tetragonal Hf2CN (P4/mmm) | SCAN | volume: 11.8 Å³ per atom
tetragonal Pb2HfTiO6 (P4mm) | MACE-MPA-0+D3(BJ) (machine-learned potential) | volume: 13.6 Å³ per atom
orthorhombic HfZr3S8 (C222) | r2SCAN | volume: 23.9 Å³ per atom
rhombohedral Si2GeSn (R3m) | PET-OMAD-S (machine-learned potential) | volume: 24.0 Å³ per atom
cubic MgZn3O4 (P-43m) | rigid-ion Morse (force field) | volume: 11.8 Å³ per atom
In5GaPSb5 (Cm) | SevenNet-l3i5 (machine-learned potential) | volume: 33.6 Å³ per atom
orthorhombic IrCo5 (Cmmm) | PBEsol | volume: 11.0 Å³ per atom
β-tridymite SiO2 (P63/mmc) | rigid-ion Morse (force field) | volume: 17.0 Å³ per atom [measured: volume 15.23 Å³/atom (diffraction)]
Sn3SeTe2 (P-3m1) | SevenNet-0 (machine-learned potential) | volume: 31.1 Å³ per atom
monoclinic Al6Ga2Te3Se5 (Pm) | LDA | volume: 26.3 Å³ per atom
TaWMo2 (Cmm2) | MACE-MPA-0 (machine-learned potential) | volume: 16.4 Å³ per atom
trigonal MoSi3C4 (P3m1) | PBE | volume: 11.1 Å³ per atom